silicon clathrate VIII, +3.6% axial strain in the [001] direction
functional: Stillinger-Weber (force field)
volume per atom: 23 A^3/atom
experimental value: unstrained Si (Fd-3m): volume 20.02 Å³/atom (300 K, diffraction)

Mg3CdGe4O8 in Pm
functional: MACE-MPA-0 (machine-learned potential)
volume per atom: 15 A^3/atom